Cd7Ir3 in #229; DFT (PBEsol); volume 20.5 Å3/atom
GaAl6ScN8 in #156; DFT (LDA); volume 10.8 Å3/atom
Sn4LiNaCl10 in #97, 6 GPa; PET-MAD-S 1.6 (machine-learned potential); volume 21.7 Å3/atom
Pd2PtFe2Mn in #12; DFT (PBEsol); volume 13.6 Å3/atom
SnCuSb2 in #122, (001) biaxial strain, ε = -0.75%; DFT (PBEsol); volume 28.9 Å3/atom
Ni3ScSi2 in #191; DFT (r2SCAN); volume 12.9 Å3/atom
In3Ni8Ag in #160; DFT (r2SCAN); volume 13.3 Å3/atom
C11H15CuCl2N2O2 in #1, 2 GPa; rVV10 (remark: doubtful: the cell isn't fully relaxed); volume 8.9 Å3/atom
Ga2Ag2STe3 in #6, P1-ordered, unlike-pair fraction 50%; DFT (PBEsol); volume 27.9 Å3/atom
Au2Ag3 in R-3m; EAM (force field); volume 16.8 Å3/atom
Al2CrTi3C2 in #156; DFT (r2SCAN); volume 13.1 Å3/atom
Pd3Cu2AuPt2 in #12, ε_[010] = +2.4%, uniaxial; SevenNet-l3i5 (machine-learned potential); volume 15.1 Å3/atom
Ca4Se3 in #166; rev-vdW-DF2; volume 28.9 Å3/atom
Nb2TaTi3GeSi2 in #44; PET-OMAD-S (machine-learned potential); volume 15.7 Å3/atom
Pd2FeSe2 in #72, ε_[010] = -1.6%, uniaxial; DFT (r2SCAN) (remark: doubtful); volume 16.6 Å3/atom
PtNiHf6 in #200; DFT (r2SCAN); volume 19.1 Å3/atom
Ni2GeSi in #26, ε_[100] = +1.6%, uniaxial; PET-OMat-S (machine-learned potential); volume 12.9 Å3/atom
Cu3Au-type Cu3Pd; DFT (PBEsol); volume 12.2 Å3/atom [expt.: volume = 12.56 Å³/atom (diffraction)]
Co2CrGe in #225; DFT (PBEsol); volume 11.3 Å3/atom
Cu6PtCo in #187; HISS; volume 12.6 Å3/atom
RbAuF4 in P4/mmm, at 5 GPa; DFT (PBEsol); volume 17.6 Å3/atom [expt.: RbAuF4 (I4/mcm) at ambient pressure: volume = 18.86 Å³/atom (diffraction)]
ZnCu2GeTe4 in #40, ε_[010] = -0.75%, uniaxial; PET-MAD-S 1.6 (machine-learned potential); volume 27.2 Å3/atom
Fe2Co3Ge in P-3m1; DFT (PBEsol); volume 11.3 Å3/atom
Ti2LaBaN5 in #123, ε_[001] = +1.5%, uniaxial; WC; volume 14.1 Å3/atom
ZrCo4Cu in F-43m, spins parallel; BLYP; volume 13.3 Å3/atom
FeV3 in #223; DFT (PBEsol); volume 12.1 Å3/atom
C4H4GaI3N2 in #2, 6 GPa; rVV10; volume 15.1 Å3/atom [expt.: C4H4GaI3N2 (P-1) at ambient pressure: volume = 19.56 Å³/atom (123 K, diffraction)]
AgCo3Ru in #160; DFT (r2SCAN); volume 12.9 Å3/atom
Al3Ga2Sc3P8 in #35, (001) biaxial strain, ε = +1.6%; DFT (PBEsol); volume 22.5 Å3/atom
Pt3NiZr4Ge4 in #6, ε_[010] = -1.5%, uniaxial; DFT (r2SCAN); volume 16.7 Å3/atom
LiAlSiGeO6 in P2; hybrid DFT (HSE06); volume 13.8 Å3/atom
carbon (C) in #12, ε_[100] = +0.5%, uniaxial; MEAM (force field) (remark: doubtful: it relaxed to a cell whose proportions differ from the given one's by over 8%); volume 6.0 Å3/atom [expt.: unstrained C (Fd-3m): volume = 5.67 Å³/atom (diffraction)]